{"compound": "zinc-blende MgTe", "system": "biaxially strained by -1% in the (111) plane", "method": "HSE06", "theoretical band gap [eV]": 3.27, "experiment": "unstrained MgTe (F-43m): band gap = 3.5 eV (quoted in the Experimental column of Table 1)"}
{"compound": "HfAg2Au", "space_group": "I4/mmm, no. 139", "system": "lattice parameters set to TiAg2Au values", "method": "PBEsol", "theoretical band gap [eV]": 0.00}
{"compound": "BaMgCu2P2", "space_group": "P-3m1, no. 164", "system": "biaxially strained by -0.5% in the (11-20) plane", "method": "optB86b-vdW", "theoretical band gap [eV]": 0.00}
{"compound": "TiNbW2N4", "space_group": "Pmm2, no. 25", "method": "PBEsol+DMFT", "theoretical band gap [eV]": 0.00}